DFT results

- In5GaP4Sb2 (C222): DFT-PBEsol elastic Debye temperature 254.4 K
- WMoInKO8 (P3m1): DFT (r2SCAN) density 4.373 g/cm³, mean distance to the nearest neighbour 1.882 Å, lattice constant a 5.844 Å, lattice constant c 7.210 Å, mean distance from Mo to its 4 nearest neighbours 1.765 Å, mean distance from W to its 4 nearest neighbours 1.775 Å
- trigonal BaSi2 (P-3m1): DFT-PBEsol (remark: without LO-TO splitting) highest zone-center phonon frequency 415 cm⁻¹ [experiment: BaSi2 (orthorhombic, Pnma): highest zone-centre phonon 486 cm⁻¹ (film, Raman microscopy)]
- Au3Pt (Pmmm): DFT-PBEsol resistivity at 300 K 3 μΩ cm